Computed values

orthorhombic gallium ferrite (Pna2₁, #33), ion: Li, by: interstitial, directions: 1; HSE06 (on a learned potential's structures, which DFT didn't relax again where its forces were small, with any size correction from that potential's own relaxations, and in HSE06's lattice) (remark: here with no correction for the supercell's size); HSE06 diffusion barrier for interstitial lithium along the most favourable path 0.651 eV
hexagonal Y₂InN (P6₃/mmc, #194), neutral In monovacancy (VIn), at the In-rich extreme; r²SCAN; defect formation enthalpy ΔHf 2.1 eV
trigonal SbAs₂TeSe₂ (P-3m1, #164); r2SCAN+D4; calculated Eg 0.0 eV
HgZn2Te3 (Cc), start: HSE06; G₀W₀@HSE06 with spin-orbit coupling; calculated Eg 1.5 eV
GdCrTeO6 (P-31c), (10-12) surface; r2SCAN+U; ionization potential (IP) 5.4 eV
hexagonal Ti₂ZnN (P6₃/mmc, #194); the RPA on formation and cohesion (on r2SCAN's orbitals) (remark: from hcp Ti); RPA formation energy -1.03 eV per atom
cubic YIn₇Al₂₄P₃₂ (P-43m, #215); r2SCANh; formation energy -0.7 eV per atom
hexagonal BaYZn₃GaO₇ (P6₃mc, #186); r²SCAN; shear modulus 45 GPa; E-modulus 122 GPa
MgCo16Ru47 (Cm); r²SCAN; volume 13 Å³ per atom
monoclinic Ga₃SiCN₃ (Pm, #6); HSE06+D3; total magnetic moment per atom 0.0 Bohr magnetons per atom
monoclinic Sc₃Ti₄N₈ (C2/m, #12); r²SCAN; shear modulus 177 GPa; E-modulus 423 GPa
tetragonal Be₈Cd₇ZnSn₁₆P₃₂ (P-4, #81); r2SCANh; calculated electronic band gap Eg with SOC included 1.69 eV; D_calc 4.45 g/cm³; energy above the lowest-energy combination of other phases 28 meV/atom
Ti8Sn (I4/mmm); r2SCAN+rVV10; formation energy -0.1 eV per atom
monoclinic CsAs₃O₈ (C2/c, #15); r²SCAN; formation energy -1.5 eV per atom
orthorhombic TmRh₄Ge₂ (Pnma, #62); r²SCAN; formation energy -0.8 eV per atom
rhombohedral DyMg₂Cr₃S₈ (R-3m, #166); r2SCAN+rVV10; D_calc 3.70 g/cm³; energy above the lowest-energy combination of other phases 59 meV/atom
monoclinic Zn₂Si₂AsP₃ (C2, #5); r2SCAN+rVV10, averaged at 300 K; mean hole effective mass mh* 0.40 m0
orthorhombic YMnB (Cmcm, #63); r²SCAN; volume 16 Å³ per atom
manganese metagermanate ilmenite; r2SCAN+U+rVV10; volume 10 Å³ per atom; vs expt.: MnGeO3 (Pbca): volume 12.20 Å³/atom (diffraction)
orthorhombic CaGd₂BeO₅ (Pna2₁, #33); r²SCAN; formation energy -3.4 eV per atom
chalcopyrite silver gallium selenide; a search for surface states (r2SCAN) (remark: may differ on a face or cut of like energy); calculated energy depth to which empty surface states extend into the bandgap 0.00 eV; calculated band gap narrowing due to occupied surface states 0.00 eV; calculated energy range of the band gap covered by surface states 0.00 eV
orthorhombic SrMgNi₂ (Pmma, #51); r²SCAN; formation energy 0.0 eV per atom
tetragonal LuPb₂ (I4/mmm, #139), (001) face; r²SCAN (remark: on (001), N next to Lu, H to Lu and Pb); dissociation barrier of adsorbed NH₃ (r2SCAN) 1.70 eV; r²SCAN barrier height Eb for dissociative chemisorption of gaseous NH₃ 1.50 eV; TS energy for NH₃ bond scission calculated with the r2SCAN meta-GGA 1.501 eV
Na2PbI4 (Cmmm); r2SCAN+rVV10; volume 37 Å³ per atom
monoclinic TaWO₅ (C2/c, #15); r2SCAN+rVV10; largest atomic magnetic moment 0.37 Bohr magnetons; saturation magnetic polarisation Js 0.00 T; min(E_non-FM) − EFM -26 meV per magnetic atom
triclinic Cd₈Zn₃OsTe₁₂ (P1, #1); r²SCAN; largest atomic magnetic moment 1.06 Bohr magnetons; saturation magnetic polarisation Js 0.00 T; min(E_non-FM) − EFM -4 meV per magnetic atom
orthorhombic Sr₂Pd₃Sb₂As (Immm, #71), (116) face; r²SCAN; surface energy γ 0.8 J m-2
triclinic AgP₁₅ (P-1, #2), W substituting for P (WP); r2SCAN+rVV10, against HSE06's band edges; donor energy level below the bottom of the conduction band 1.18 eV; defect acceptor level above the valence band edge 0.84 eV; energy separation between the deepest defect level and the nearest band edge 0.80 eV; defect luminescence band maximum 0.67 eV; classical carrier capture barrier ΔEb 0.66 eV
triclinic NaAg₂₃S₈F₈ (P1, #1), (001) face; r²SCAN (remark: perhaps lowered by a distortion); surface energy γ 0.4 J m-2
Ca2MgAsN (P21/m), (001) surface; r²SCAN; surface energy γ 0.7 J m-2
rhombohedral Mg₁₆Sn₁₅AsO₄₈ (R3, #146); r2SCANh; volume 11 Å³ per atom
δ-strontium metasilicate, native O interstitial (Oᵢ); r²SCAN; binding energy for single-O insertion -1.39 eV; V(host + one O atom) − V(host) 9.9 Å3; O-induced change in net cell magnetic moment (one atom added) 0.00 Bohr magnetons